Computed values

r2SCAN gives a neutral Ti-on-Zr antisite in ZrTiO4 [Pmc21] (24-atom cell, from the pure elements) (remark: doubtful: it includes the strain energy of another functional's geometry) an energy of formation of 0.64 eV.

r2SCAN predicts that a sheet of MoSeTe [R3m] (2 layers) (remark: doubtful) has a VBM depth below vacuum of 5.68 eV.

LDA gives Zr3GeSi2N8 [Pm] (remark: doubtful) a CBM effective mass of 0.73 m_e.

PBEsol gives the (111) surface plane of vacancy-ordered double perovskite Cs₂SnBr₆ (18.7 Å thin film) a surface formation energy of 0.06 J m-2.

LDA predicts that the (11-20) surface plane of ordered Ta₀.₅Nb₀.₅C [No. 166] (4.7 Å thin film) has a surface formation energy of 3.85 J m-2.

PET-OMat-S (machine-learned potential) predicts that GaAlAsSb [No. 156] has a K_0 of 54 GPa.

HSE06 predicts that the (100) surface plane of ordered In₀.₄Al₀.₆P [No. 44] (8.0 Å thin film) has a computed E_gap of 2.18 eV.

MEAM (force field) predicts that fcc Co has an atomic volume of 11.1 Å3/atom. Measurements on it find a volume of 11.13 Å³/atom (diffraction).